Calculated properties

At the DFT-r2SCAN level, hexagonal Pd2Ge [P-62m, #189] (shear strain of +3.6% between the [0001] and [11-20] directions) shows a lowest optical phonon frequency at Γ (imaginary shown as negative) of 54.69 cm^-1.
At the optPBE-vdW level, P2Te5 [Fdd2] (remark: doubtful: it relaxed to a cell whose proportions differ from the given one's by over 8%) shows an electron effective mass m* of 0.41 m0.
Measurements on unstrained PbTe (Fm-3m) find a volume of 33.73 Å³/atom (diffraction). According to rev-vdW-DF2, PbTe [P63/mmc] (-2.4% biaxial strain in the (11-20) plane) has a volume per atom of 35.9 Å^3/atom.
According to PET-MAD-S 1.6 (machine-learned potential), Ga3SbNAs3 [Amm2, #38] (fixed Ga3AlNAs3 cell) (remark: without LO-TO splitting) has a highest optical phonon frequency at Γ of 526 cm^-1.
According to HSE06+D3, Al2SeS [P3m1, #156] has a crystal density of 2.896 g/cc, an average nearest-neighbor distance ⟨dNN⟩ of 2.372 angstrom, an a-axis lattice constant of 3.641 angstrom, a lattice parameter c of 16.48 angstrom and an average nearest-neighbor distance at the 4-coordinate Al site of 2.423 angstrom.
At the HISS level, La2PtGe3 [Imm2, #44] (fixed La2PtSi3 cell) shows a N(E) within ~0.2 eV of EF of 0.338 states/eV per atom.
At the SevenNet-0+D3(BJ) (machine-learned potential) level, KGaGe [P63/mmc] (remark: without LO-TO splitting) shows a highest optical phonon frequency at Γ of 201 cm^-1.
At the DFT-PBEsol level, TaRh2Al [I4/mmm, #139] shows a lowest optical phonon frequency at Γ (imaginary shown as negative) of 136.9 cm^-1, a 300 K lattice-scattering resistivity in the basal plane of 59.93 μΩ-cm, a 300 K lattice-scattering resistivity along c of 19.46 μΩ-cm, a λ of 0.534 and an electron mean free path (EMFP) at 300 K of 6.227 nm.
At the PET-OMat-S (machine-learned potential) level, Sc2HfSe4 [Cmmm] shows a bulk modulus of 64 GPa.
When ScB2 (P6/mmm) is measured, the volume is 10.08 Å³/atom (diffraction). At the PET-OMAD-S (machine-learned potential) level, AlB2-type ScB2 [P6/mmm, #191] shows a volume per atom of 9.8 Å^3/atom.
At the PET-MAD-S 1.6 (machine-learned potential) level, AgCuZnGeTe4 [I-4, #82] shows a lowest optical phonon frequency at Γ (imaginary shown as negative) of 47.00 cm^-1, a Tr(κL)/3 at 300 K of 4.189 W/mK, a κL (⊥ c, 300 K) of 4.407 W/mK, a lattice thermal conductivity in the c direction at 300 K of 3.755 W/mK and an isotropic average of the lattice thermal conductivity tensor at 300 K in the absence of isotopic disorder of 4.246 W/mK.
According to GFN1-xTB (tight binding), In2Al2NP3 [P3m1, #156] has a lowest optical phonon frequency at Γ (imaginary shown as negative) of 42.68 cm^-1.
According to r2SCAN+D3(BJ), NaICl2 [P63/mmc, #194] has a static dielectric constant κ of 6.8.
At the DFT-r2SCAN level, Ta2Ti3C2N3 [P3m1, #156] shows a magnetization M of 0.22 Bohr magnetons per atom.
When AuSn (P63/mmc) is measured, the formation enthalpy is -30.5 kJ/mol, or -0.158 eV/atom (hexagonal, 298 K). At the RPA@r2SCAN level, NiAs-type AuSn shows a heat of formation of -0.11 eV atom⁻¹.
Experimentally, MgSe (phase not stated) has a formation enthalpy of -65.2 kcal/mol, or -1.41 eV/atom (298 K). According to DFT-r2SCAN, zinc-blende MgSe [F-43m] has a heat of formation of -1.47 eV atom⁻¹.
At the DFT-PBEsol level, Hf2Mo2C3N [Pmmm, #47] shows a volume per atom of 11.1 Å^3/atom.
At the DFT-PBEsol level, NiIr3 [Pm-3m] shows a C44 of 203.7 GPa, a max. atomic spin moment ms of 0.634 μB, a Voigt-Reuss-Hill Poisson ratio ν_VRH of 0.282, a speed of sound (longitudinal, polycrystalline) of 5.354 km/s, a transverse elastic wave velocity in the polycrystal of 2.948 km/s and a Debye temperature ΘD from the average sound velocity of 412.6 K.
According to SCAN+rVV10, MgRh5 [R32, #155] (at p = 6 GPa) has a N(E) within ~0.2 eV of EF of 1.274 states/eV per atom.
At the DFT-PBEsol level, Mn2CoSn3 [Cmmm] (remark: without LO-TO splitting) shows a highest optical phonon frequency at Γ of 288 cm^-1.
According to DFT-r2SCAN, wurtzite ZnS [P63mc, #186] ([1-100] axis strained by -4.5%, remaining dimensions unchanged) has a strain energy of 16.82 meV/atom and a σ_uniaxial (tensile > 0) of -6.099 GPa.
According to optB88-vdW, Mg2LaInSi [I4mm, #107] has a theoretical bandgap of 0.00 eV.
According to DFT-PBEsol, Zr4GaGeC2 [P-6m2] has a volume per atom of 16.4 Å^3/atom.
According to WC, SrCa2NAs [P4/mmm] has a theoretical bandgap of 0.26 eV.
According to M08-SO, AuGaTe2 [P1, #1] (+1% (001) biaxial strain, out-of-plane dimension fixed) has a theoretical direct band gap of 2.957 eV.
According to DFT-r2SCAN, SiSn [Pmma, #51] has a Debye temperature ΘD from the average sound velocity of 324.8 K.
According to DFT-PBEsol, CdHgTe2 [I-42d, #122] (remark: doubtful: two programs disagree under PBEsol) has an isotropically averaged linear thermal expansion coefficient (TEC) at 300 K of 4.799 ppm/°C.
According to MS-B86bl, HfZr3Pd2 [P4mm] (at 4 GPa) has a volume per atom of 19.2 Å^3/atom.
At the rVV10 level, AgGaP2Se5S [P1, #1] shows a G_VRH of 13.35 GPa, a Hill Young's modulus EH of 34.92 GPa, a Γ-point frequency of the computational cell's topmost phonon branch of 490.4 cm^-1, an enthalpy of mixing ΔH_mix from the C2 end members AgGaP2S6 and AgGaP2Se6 of 1.553 meV/atom and a Voigt-Reuss-Hill Poisson ratio ν_VRH of 0.308.
At the DFT-r2SCAN level, RhCu2Al [I4/mmm, #139] shows a heat of formation of -0.35 eV atom⁻¹.
According to SG4, ε-TaN [P-62m, #189] has a N(E) within ~0.2 eV of EF of 0.095 states/eV per atom.
At the DFT-HSE06 level, MgCd2HgTe4 [Pm, #6] (at p = 2 GPa) shows a theoretical direct band gap of 1.418 eV.